Computed values

## FeIr2Co (space group Pmmn, No. 59), +2% (001) biaxial strain
MS-B86bl results
magnetic moment: 0.88 μB/atom

## IrCuAl2 (space group Cmme, No. 67)
PET-OMat-S (machine-learned potential) results
volume: 13.6 Å³/atom

## SrPbMo2O8 (space group I-4, No. 82)
MACE-MPA-0 (machine-learned potential) results
volume: 15.6 Å³/atom

## SnCd3S4 (space group Pm)
DFT-HSE06 results
density: 4.566 g/cm³
mean distance to the nearest neighbour: 2.559 Å
lattice constant a: 7.247 Å
lattice constant b: 4.125 Å
lattice constant c: 7.175 Å
β of the conventional cell: 97.84 °

## Cd2HfTiO6 (space group R3, No. 146)
DFT-HSE06 results
remark: doubtful
hole mass (harmonic mean over directions): 1.265 m_e

## PtAgRu6 (space group P2/m)
DFT-PBEsol results
density of states within about 0.2 eV of the Fermi level: 0.919 states/eV per atom
shear modulus (Hill average): 154.2 GPa
Young's modulus (Hill average): 392.5 GPa
Poisson's ratio (Hill average): 0.273
longitudinal speed of sound in a polycrystal: 6.037 km/s
transverse speed of sound in a polycrystal: 3.375 km/s

## EuRu4Sb12 (space group Im-3)
r²SCAN+rVV10 results
magnetic moment: 0.37 μB/atom
measured: saturation moment per atom = 0.429 μB (filled skutterudite, single crystal, printed per Eu)

## LiH4PCO3 (space group P2_1/c, No. 14), under uniaxial strain of -2.4% in the [010] direction
rVV10 results
volume: 9.8 Å³/atom
measured: unstrained LiH4PCO3 (P21/c): volume = 9.95 Å³/atom (85 K, diffraction)

## GaAlAs2 (space group C2/m, No. 12)
PBEsol+D3(BJ) results
volume: 22.9 Å³/atom

## RuCo4Ir3 (space group Pmmm, No. 47)
DFT-r2SCAN results
density of states within about 0.2 eV of the Fermi level: 1.160 states/eV per atom
spin polarisation near the Fermi level: -5.79 %
largest spin moment on one atom: 1.373 μB

## SrCuGe3 (space group I4mm, No. 107)
DFT-PBEsol results
volume: 19.5 Å³/atom

## kesterite-type Cu2ZnSnSe4, +2.25% (110) biaxial strain
DFT-r2SCAN results
energy relative to the unstrained cell: 8.102 meV/atom
mean in-plane stress, positive in tension: 2.413 GPa

## MgHg2S3 (space group Cc, No. 9), under uniaxial strain of -2.4% in the [010] direction
DFT-HSE06 results
volume: 24.6 Å³/atom

## Sn3Bi2Se3Te3 (space group C2/m), +1% biaxial strain in the (010) plane
MACE-MPA-0 (machine-learned potential) results
energy relative to the unstrained cell: 1.714 meV/atom
mean in-plane stress, positive in tension: 0.836 GPa

## InAl4P4Sb (space group Imm2)
GFN1-xTB (tight binding) results
lowest optical phonon at the zone centre (negative if imaginary): -49.85 cm⁻¹

## Cs6TeSO8F2 (space group F-43m, No. 216), +3% (111) biaxial strain
DFT-HSE06 results
lattice constant a: 12.37 Å
density: 3.952 g/cm³
mean distance to the nearest neighbour: 2.260 Å
shortest distance from S to its first shell of neighbours: 1.479 Å
longest distance from S to its first shell of neighbours: 1.479 Å
strain normal to the (111) plane: -2.273 %

## SrBiFeTiO6 (space group R3)
DFT-HSE06 results
remark: not the ground state
elastic constant C44: 45.67 GPa
largest spin moment on one atom: 4.142 μB
Poisson's ratio (Hill average): 0.281
longitudinal speed of sound in a polycrystal: 5.408 km/s
transverse speed of sound in a polycrystal: 2.987 km/s
elastic Debye temperature: 428.7 K

## Ni6N (space group P-31m)
MACE-MPA-0 (machine-learned potential) results
formation energy: 0.03 eV/atom

## GeSSe (space group Ima2)
r²SCAN+rVV10 results
volume: 27.7 Å³/atom

## Pb2BiI (space group R-3m, No. 166)
DFT-r2SCAN results
bulk modulus: 31 GPa

## BeZn3S3Se (space group P3m1)
DFT-PBEsol results
static dielectric constant: 8.7

## Hf2FePtSb2 (space group I-42d, No. 122), +2.4% (001) biaxial strain
MACE-MPA-0 (machine-learned potential) results
energy relative to the unstrained cell: 14.02 meV/atom
mean in-plane stress, positive in tension: 4.510 GPa

## Al3GaNPAs2 (space group Cm, No. 8)
MGGAC results
median energy of the optical transitions: 5.780 eV

## rock-salt RbF (space group Fm-3m, No. 225)
PBEsol+D3(BJ) results
static dielectric constant: 6.2
measured: static permittivity = 6.5 (table mostly at 300 K)